Computed values

Crystal	Space group	System	Functional	Remark	Highest zone-center phonon [cm⁻¹]	measured
trigonal PbZr2Ba3O9	P-3m1	(0001) in-plane biaxial strain of -1.5%	GGA-PBEsol	without LO-TO splitting	794	-
TiPtAl	P63/mmc	-	EAM (force field)	without LO-TO splitting	309	-
PtPdAgAl	P4mm	-	PET-OMat-S (machine-learned potential)	without LO-TO splitting	333	-
CoNi2Ga	P4/mmm	-3% uniaxial strain along [001], other dimensions held	GGA-PBEsol	without LO-TO splitting	304	-
rhombohedral AlCl3	R-3	at a pressure of 4.5 GPa	vdW-DF2	without LO-TO splitting	424	-
orthorhombic ordered TiTa0.5Nb1.5	Cmmm	-	GGA-PBEsol	without LO-TO splitting	213	-
RbYIn2Br6	R3	-	GGA-PBEsol	without LO-TO splitting	180	-
hexagonal ZnS	P6_3mc	-	GGA-PBEsol	without LO-TO splitting	339	ZnS (F-43m): highest zone-centre phonon = 277 cm⁻¹ (Raman scattering at room temperature)